When BaEu₂PtO₅ [No. 117] is calculated with PBEsol+U (remark: without LO-TO splitting), the highest optical phonon frequency at Γ is 723 cm-1.
When LaAl₁₂O₁₉ [No. 186] is calculated with r²SCAN (remark: has imaginary modes; without LO-TO splitting), the highest optical phonon frequency at Γ is 815 cm-1.
We ran r²SCAN on Ca₂ZnAsP [No. 36] (remark: without LO-TO splitting) and found that its highest optical phonon frequency at Γ is 282 cm-1.
When K₂IrF₆ [No. 164] is calculated with r²SCAN (remark: without LO-TO splitting), the highest optical phonon frequency at Γ is 609 cm-1.
We ran r²SCAN+U on Na₂MnSiO₄ [No. 7] (remark: without LO-TO splitting) and found that its highest optical phonon frequency at Γ is 938 cm-1.
When epsilon-Cu₃Sn [No. 63] is calculated with r²SCAN (remark: without LO-TO splitting), the highest optical phonon frequency at Γ is 220 cm-1.
We ran r²SCAN on Ca₄Al₂Si₂O₁₁ [No. 5] (remark: without LO-TO splitting) and found that its highest optical phonon frequency at Γ is 1083 cm-1.
We ran r²SCAN on ZnCrO₄ [No. 12] (remark: has imaginary modes; without LO-TO splitting) and found that its highest optical phonon frequency at Γ is 1015 cm-1.
We ran r²SCAN on BaInGaF₆ [No. 156] (remark: without LO-TO splitting) and found that its highest optical phonon frequency at Γ is 522 cm-1.
When Zr₂Se₃S [No. 31] is calculated with r²SCAN+rVV10 (remark: without LO-TO splitting), the highest optical phonon frequency at Γ is 311 cm-1.
When NiAl3 [Pnma] is calculated with r²SCAN (remark: without LO-TO splitting), the highest optical phonon frequency at Γ is 422 cm-1.
When Cs₂TlAs [No. 38] is calculated with r²SCAN+rVV10 (remark: has imaginary modes; without LO-TO splitting), the highest optical phonon frequency at Γ is 158 cm-1.
When Pb2PdCl6 [P21/c] is calculated with r²SCAN+rVV10 (remark: without LO-TO splitting), the highest optical phonon frequency at Γ is 328 cm-1.
When Ba₃(CO₃)Cl₄ [No. 62] is calculated with r²SCAN (remark: without LO-TO splitting), the highest optical phonon frequency at Γ is 1487 cm-1.
We ran r²SCAN on RbCd(NO2)3 [R3] (remark: without LO-TO splitting) and found that its highest optical phonon frequency at Γ is 1382 cm-1.
When WMoTe₄ [No. 35] is calculated with r²SCAN+rVV10 (remark: without LO-TO splitting), the highest optical phonon frequency at Γ is 283 cm-1.
When Mn₂PdO₆ [No. 162] is calculated with r²SCAN+U+rVV10 (remark: without LO-TO splitting), the highest optical phonon frequency at Γ is 602 cm-1.
When SrNiF₅ [No. 15] is calculated with r²SCAN+U (remark: has imaginary modes; without LO-TO splitting), the highest optical phonon frequency at Γ is 659 cm-1.
We ran r²SCAN on PtP2O7 [P-1] (remark: without LO-TO splitting) and found that its highest optical phonon frequency at Γ is 1209 cm-1.
When monoclinic WO₃ [No. 14] is calculated with r²SCAN (remark: without LO-TO splitting), the highest optical phonon frequency at Γ is 1075 cm-1.
When Sr3EuCl8 [I4/mmm] is calculated with r²SCAN+rVV10 (remark: without LO-TO splitting), the highest optical phonon frequency at Γ is 216 cm-1.
We ran r²SCAN on Hf₆N [No. 162] (remark: without LO-TO splitting) and found that its highest optical phonon frequency at Γ is 493 cm-1.
When MnV₃(PO₄)₄ [No. 6] is calculated with PBEsol+U (remark: without LO-TO splitting), the highest optical phonon frequency at Γ is 1175 cm-1.
We ran r²SCAN on KPO2NH [R-3] (remark: without LO-TO splitting) and found that its highest optical phonon frequency at Γ is 3298 cm-1.
We ran r²SCAN on DyPt₃B [No. 99] (remark: without LO-TO splitting) and found that its highest optical phonon frequency at Γ is 618 cm-1.
When YBiNi₂O₆ [No. 146] is calculated with r²SCAN+U (remark: without LO-TO splitting), the highest optical phonon frequency at Γ is 600 cm-1.
In the lab, Ca3WO6 (P21/c) shows a highest zone-centre phonon of 811 cm⁻¹ (powder, Raman). We ran r²SCAN on Ca₃WO₆ [No. 148] (remark: without LO-TO splitting) and found that its highest optical phonon frequency at Γ is 810 cm-1.
When stannite Cu₂ZnGeSe₄ [No. 121] is calculated with r²SCAN (remark: without LO-TO splitting), the highest optical phonon frequency at Γ is 264 cm-1.
When Mg₆GaO₈ [No. 225] is calculated with r²SCAN (remark: without LO-TO splitting), the highest optical phonon frequency at Γ is 571 cm-1.
We ran r²SCAN on CaLaGaO4 [Pnma] (remark: without LO-TO splitting) and found that its highest optical phonon frequency at Γ is 666 cm-1.
We ran r²SCAN on La₂O₂(CO₃) [No. 15] (remark: without LO-TO splitting) and found that its highest optical phonon frequency at Γ is 1568 cm-1.
We ran r²SCAN+U on Na₂UBr₆ [No. 164] (remark: without LO-TO splitting) and found that its highest optical phonon frequency at Γ is 201 cm-1.